c-boron nitride (110) surface, film thickness 7.7 Å by PBE0@PBE → electron affinity 3.24 eV; vs experiment: BN (cubic, F-43m): electron affinity -0.3 eV
layered LiTiO2 (space group R-3m, #166), V_O× defect, cell size N_atoms = 28 by WC → density of states within about 0.4 eV of the Fermi level 0.382 states/eV per atom
Hf3AlC (space group Cmcm, #63) by GGA-PBE → volume 17.4 Å³ per atom
Sb2STe2 (space group R3m, #160), two-dimensional structure, 3L by PBE+D3(BJ) (remark: doubtful) → work function 5.67 eV; vs experiment: Sb2STe2 (R-3m): work function 5 eV (single crystal, (0001) face, two-photon photoemission)
Y2ScInN4 (space group Cm, #8) by GGA-PBE → theoretical smallest direct gap 1.367 eV
Hg2ZnSeTe2 (space group Imm2, #44), Te_i× defect, cell size N_atoms = 30 by GGA-PBEsol → largest shift of a host atom 2.887 Å
Zr4N4Cl3Br, two-dimensional structure by GGA-PBE (remark: doubtful) → electron affinity 4.70 eV
AlIn2Ga3As6 (space group Cm, #8) by GGA-PBEsol → volume 24.5 Å³ per atom